Computed values

At the r2SCAN+rVV10 shifted to the HSE06 gap level, C8H8BrNO2 (No. 4) shows an index of refraction at 589 nm along a principal axis tilted 19° from a of 1.60, a n (E ∥ b, λ = 589 nm) of 1.94 and a refractive index (589 nm, 11° from c) of 2.04.

According to r2SCAN shifted to the HSE06 gap, RbIO3 (No. 160) has a refractive index at 589 nm (E ⊥ c) of 1.99 and a refractive index n_c at 589 nm of 1.78.

At the r2SCAN+rVV10 shifted to the HSE06 gap level, C10H12N4O4 (No. 4) shows an index of refraction at 589 nm along a principal axis tilted 15° from a of 1.69, a n (E ∥ b, λ = 589 nm) of 1.74 and a refractive index (589 nm, 17° from c) of 1.85.

At the r2SCAN shifted to the HSE06 gap level, AgF (No. 193) shows a refractive index at 589 nm (E ⊥ c) of 2.69 and a refractive index n_c at 589 nm of 2.13. In the lab, AgF (Fm-3m) shows a refractive index of 1.8 (at 589 nm) and a refractive index of 1.73.

At the r2SCAN shifted to the HSE06 gap level, CsRbRhF6 (P3m1) shows a refractive index at 589 nm (E ⊥ c) of 1.68 and a refractive index n_c at 589 nm of 1.63.

At the r2SCAN shifted to the HSE06 gap level, KAlF4 (P4/mbm) shows a refractive index at 589 nm (E ⊥ c) of 1.39 and a refractive index n_c at 589 nm of 1.38.

According to r2SCAN+rVV10 shifted to the HSE06 gap, NaTlSr2Cl6 (No. 146) has a refractive index at 589 nm (E ⊥ c) of 1.73 and a refractive index n_c at 589 nm of 1.71.

At the r2SCAN shifted to the HSE06 gap level, Na2AgZrF8 (No. 65) shows an a-axis refractive index at 589 nm of 1.66, a n (E ∥ b, λ = 589 nm) of 1.44 and a refractive index n_c at 589 nm of 1.52.

At the r2SCAN shifted to the HSE06 gap level, NaBaPtH3 (No. 194) shows a refractive index at 589 nm (E ⊥ c) of 2.68 and a refractive index n_c at 589 nm of 2.78.

According to r2SCAN+rVV10 shifted to the HSE06 gap, RbCdP (P63/mmc) has a refractive index at 589 nm (E ⊥ c) of 3.11 and a refractive index n_c at 589 nm of 2.39.

According to r2SCAN+rVV10 shifted to the HSE06 gap, C8H18BBr2NO2 (No. 2) has an index of refraction at 589 nm along a principal axis tilted 51° from a of 1.61, a refractive index at 589 nm in a direction 36° from the b axis of 1.64 and an index of refraction at 589 nm along a principal axis tilted 40° from a of 1.65.

According to r2SCAN shifted to the HSE06 gap, NaCeS2 (No. 166) has a refractive index at 589 nm (E ⊥ c) of 2.19 and a refractive index n_c at 589 nm of 2.05.

According to r2SCAN shifted to the HSE06 gap, MgP3O9 (No. 9) has an index of refraction at 589 nm along a principal axis tilted 63° from a of 0.39, a refractive index (589 nm, 24° from c) of 1.39 and a n (E ∥ b, λ = 589 nm) of 1.51.

At the r2SCAN+rVV10 shifted to the HSE06 gap level, Tl2ReCl5F (No. 107) shows a refractive index at 589 nm (E ⊥ c) of 2.11 and a refractive index n_c at 589 nm of 2.06.

At the r2SCAN+U shifted to the HSE06 gap level, Mn9(PO4)8 (No. 2) shows an index of refraction at 589 nm along a principal axis tilted 36° from a of 1.74, a refractive index at 589 nm in a direction 24° from the b axis of 1.80 and a refractive index (589 nm, 30° from c) of 1.86.

According to r2SCAN shifted to the HSE06 gap, Nb2Co2AlBi (No. 122) has a refractive index at 589 nm (E ⊥ c) of 6.96 and a refractive index n_c at 589 nm of 6.93.

According to r2SCAN+U+rVV10 shifted to the HSE06 gap, Co(H2PO4)2·2H2O (No. 14) has a n(589 nm) for E ⊥ bc of 1.56, a n (E ∥ b, λ = 589 nm) of 1.60 and a refractive index n_c at 589 nm of 1.61.

At the r2SCAN shifted to the HSE06 gap level, K4SnAs2F14 (No. 2) shows a refractive index (589 nm, 53° from c) of 1.46, an index of refraction at 589 nm along a principal axis tilted 30° from a of 1.49 and a refractive index at 589 nm in a direction 37° from the b axis of 1.52.

At the r2SCAN shifted to the HSE06 gap level, CaVSbO6 (No. 163) shows a refractive index at 589 nm (E ⊥ c) of 2.34 and a refractive index n_c at 589 nm of 2.16.

According to r2SCAN shifted to the HSE06 gap, ScSnF7 (P21/c) has a refractive index at 589 nm for light polarized nearly perpendicular to the ab plane of 1.51, a n (E ∥ b, λ = 589 nm) of 1.51 and an index of refraction at 589 nm along a principal axis tilted 6° from a of 1.52.

At the r2SCAN+U+rVV10 shifted to the HSE06 gap level, Tl2CdFeCl6 (P4mm) shows a refractive index at 589 nm (E ⊥ c) of 2.06 and a refractive index n_c at 589 nm of 2.08.

According to r2SCAN+U shifted to the HSE06 gap, BiCoIrO6 (No. 102) has a refractive index at 589 nm (E ⊥ c) of 2.87 and a refractive index n_c at 589 nm of 3.74.

At the r2SCAN+U+rVV10 shifted to the HSE06 gap level, AgNiCl4 (No. 10) shows an index of refraction at 589 nm along a principal axis tilted 24° from a of 1.26, a refractive index (589 nm, 48° from c) of 1.56 and a n (E ∥ b, λ = 589 nm) of 2.22.

According to r2SCAN+rVV10 shifted to the HSE06 gap, C2H5ClZn (Pbca) has an a-axis refractive index at 589 nm of 1.76, a n (E ∥ b, λ = 589 nm) of 1.87 and a refractive index n_c at 589 nm of 1.74.